Simulation summary

According to HSE06+D3, CdI2-type magnesium dibromide has a theoretical minimum direct band gap of 5.63 eV, a theoretical fundamental gap including spin–orbit effects of 5.50 eV, a ρ_calc of 3.99 g cm⁻³ and an energy relative to competing phases of -920 meV atom⁻¹. Experimentally, it has a band gap of 8.2 eV and a density of 3.72 g/cm³ (given as specific gravity).
At the HSE06 level, Sr3LiSbO6 (R-3c) shows a theoretical minimum direct band gap of 5.47 eV.
According to HSE06, PdHF6 (C2/c) has a theoretical minimum direct band gap of 1.85 eV.
According to HSE06, Pr3SbO3 (C2/m) (remark: 4f levels left out) has a theoretical minimum direct band gap of 1.45 eV.
According to HSE06, Hg2SiS4 (I-42m) has a theoretical minimum direct band gap of 2.36 eV, a theoretical fundamental gap including spin–orbit effects of 2.09 eV, a ρ_calc of 5.30 g cm⁻³ and an energy relative to competing phases of 1 meV atom⁻¹.
At the HSE06 level, ScTe5 (P-1) shows a theoretical minimum direct band gap of 0.72 eV.
According to HSE06, TiCd2O4 (P4322) has a theoretical minimum direct band gap of 3.39 eV, a theoretical fundamental gap including spin–orbit effects of 3.39 eV, a ρ_calc of 6.15 g cm⁻³ and an energy relative to competing phases of 10 meV atom⁻¹.
At the HSE06 level, Ba2GeP2 (P21/c) shows a theoretical minimum direct band gap of 1.19 eV.
At the HSE06 level, Sc2KF7 (Cmmm) shows a theoretical minimum direct band gap of 8.40 eV.
According to HSE06, BaHgS2 (Pmc21) has a theoretical minimum direct band gap of 2.03 eV and a theoretical fundamental gap including spin–orbit effects of 1.95 eV.
At the HSE06 level, GaLaTe2 (P21/m) shows a theoretical minimum direct band gap of 1.57 eV.
At the r2SCANh level, RbTbO2 (R-3m) (remark: 4f levels left out) shows a theoretical minimum direct band gap of 5.01 eV and a theoretical fundamental gap including spin–orbit effects of 4.80 eV.
According to HSEsol, SrBi2Nb2O9 (Cmc21) has a theoretical minimum direct band gap of 3.56 eV, a theoretical fundamental gap including spin–orbit effects of 3.58 eV, a ρ_calc of 7.36 g cm⁻³ and an energy relative to competing phases of -18 meV atom⁻¹. Experimentally, SrBi2Nb2O9 (Cmc21) has a band gap of 3.43 eV (orthorhombic) and a density of 7.275 g/cm³ (from XRD lattice parameters).
At the PBE0 level, AuSbF6 (R-3) shows a theoretical minimum direct band gap of 3.43 eV, a ρ_calc of 4.63 g cm⁻³ and an energy relative to competing phases of 24 meV atom⁻¹.
At the HSE06 level, CdMg2S3 (Fdd2) shows a theoretical minimum direct band gap of 3.61 eV and a theoretical fundamental gap including spin–orbit effects of 3.59 eV.
At the HSE06 level, IrBa3O6 (C2/m) shows a theoretical minimum direct band gap of 2.05 eV and a theoretical fundamental gap including spin–orbit effects of 1.82 eV.
At the HSE06 level, antifluorite dimagnesium silicide shows a theoretical minimum direct band gap of 2.54 eV. Measurements on it find a smallest direct gap of 2.17 eV (roughly, at 77 K, by reflectivity).
At the HSE06 level, AcSiSe3 (P21/c) shows a theoretical minimum direct band gap of 3.42 eV.
According to r2SCANh, strontium dioxide (I4/mmm) has a theoretical minimum direct band gap of 4.33 eV, a theoretical fundamental gap including spin–orbit effects of 4.32 eV, a ρ_calc of 4.79 g cm⁻³ and an energy relative to competing phases of 7 meV atom⁻¹. As measured, it has a density of 4.71 g/cm³ (tetragonal, X-ray density).
According to HSE06, Au2BaGeSe4 (I222) has a theoretical minimum direct band gap of 1.04 eV and a theoretical fundamental gap including spin–orbit effects of 1.02 eV.
At the HSE06 level, IrSc3O6 (R-3) shows a theoretical minimum direct band gap of 3.88 eV, a theoretical fundamental gap including spin–orbit effects of 3.70 eV, a ρ_calc of 6.03 g cm⁻³ and an energy relative to competing phases of 33 meV atom⁻¹.
According to HSE06, CuBeGaSe3 (I-42d) has a theoretical minimum direct band gap of 2.15 eV.
According to HSE06, In2ScCl5 (Pnma) has a theoretical minimum direct band gap of 3.90 eV.
According to HSE06, Cu3RbSe2 (C2) has a theoretical minimum direct band gap of 1.14 eV and a ρ_calc of 5.65 g cm⁻³.